| Crystal | Symmetry | Case | Method | Remark | Result | measured |
|---|---|---|---|---|---|---|
| Hf4ZrNbN6 | P3m1 | -3% biaxial strain in the (0001) plane | DFT-PBE | - | cell volume per atom 11.2 Å³/atom | - |
| orthorhombic TiNbAl6 | Cmmm | - | optB88-vdW | - | cell volume per atom 16.2 Å³/atom | - |
| tetragonal CuGaS2 | P4/mmm | - | PET-OMat-S (machine-learned potential) | - | formation energy -0.28 eV atom⁻¹ | - |
| rhombohedral Al2TeSe | R3m | - | MACE-MPA-0+D3(BJ) (machine-learned potential) | - | modulus of rigidity (Hill average) 16.21 GPa; Hill-averaged Young's modulus 41.12 GPa; elastic constant C11 69.08 GPa; elastic constant C12 23.24 GPa; elastic constant C13 15.90 GPa; elastic constant C33 35.05 GPa | - |
| HfZrS4 | - | two-dimensional crystal, in-plane εxx = εyy = +3% | DFT-PBE | doubtful | conduction-band effective mass 0.61 m_e | - |
| tetragonal BaTiO3 | P4mm | - | SevenNet-l3i5+D3(BJ) (machine-learned potential) | - | cell volume per atom 13.1 Å³/atom | volume 12.81 Å³/atom (298 K, diffraction) |
| monoclinic CoPt2NiSi4 | Pm | - | MACE-MPA-0 (machine-learned potential) | without LO-TO splitting | top zone-centre optical mode 418 cm⁻¹ | - |
| MoSSe | - | two-dimensional crystal, in-plane εxx = εyy = +3% | DFT-PBEsol | - | lowest optical phonon frequency at Γ (imaginary shown as negative) 202.2 cm⁻¹ | - |
| B2 CoFe | Pm-3m | - | DFT-PBEsol | - | unit cell dimension a 2.801 angstrom; crystallographic density Dx 8.677 g cm⁻³; ⟨dNN⟩ 2.425 angstrom | a = 2.85 Å (simple cubic), density 8.23 g/cm³ (wairauite, calculated from X-ray cell) |
| tetragonal BaSrHf2O6 | P4/mmm | +1.6% equibiaxial strain in (001) | DFT-PBE | - | out-of-plane strain ε⊥ for the (001) orientation -0.696 % | - |
| VWO5 | I4mm | at 6 GPa | DFT (r2SCAN) | - | electronic DOS in a window of about ±0.2 eV centered on the Fermi energy 0.307 states/eV per atom | - |
| trigonal GeBi2Sb2Te7 | P3m1 | -2.4% (0001) biaxial strain, out-of-plane dimension fixed | rev-vdW-DF2 | - | energy relative to the unstrained structure 11.69 meV per atom; average in-plane normal stress (+ tensile, − compressive) -2.527 GPa | - |